Computed values

Compound & Space group & Case & Functional & Result & experiment \\
\hline
Zn2V6C & Immm & keeping the V6Al2C lattice & HSE06 & density of states N(E) averaged over approximately EF ± 0.2 eV 0.280 states/eV per atom & - \\
full-Heusler Ru2MnSb & - & - & HISS & density of states N(E) averaged over approximately EF ± 0.2 eV 0.258 states/eV per atom; spin polarisation near the Fermi level 47.70 %; maximum local spin moment 4.271 μB & ordered moment 4.4 μB (for Mn, neutron diffraction) \\
Ru2LaSi2N & I4/mmm & - & r²SCAN+SOC & density of states N(E) averaged over approximately EF ± 0.2 eV 0.238 states/eV per atom & - \\
Hf2Rh & P-3m1 & - & LDA & density of states N(E) averaged over approximately EF ± 0.2 eV 1.355 states/eV per atom & - \\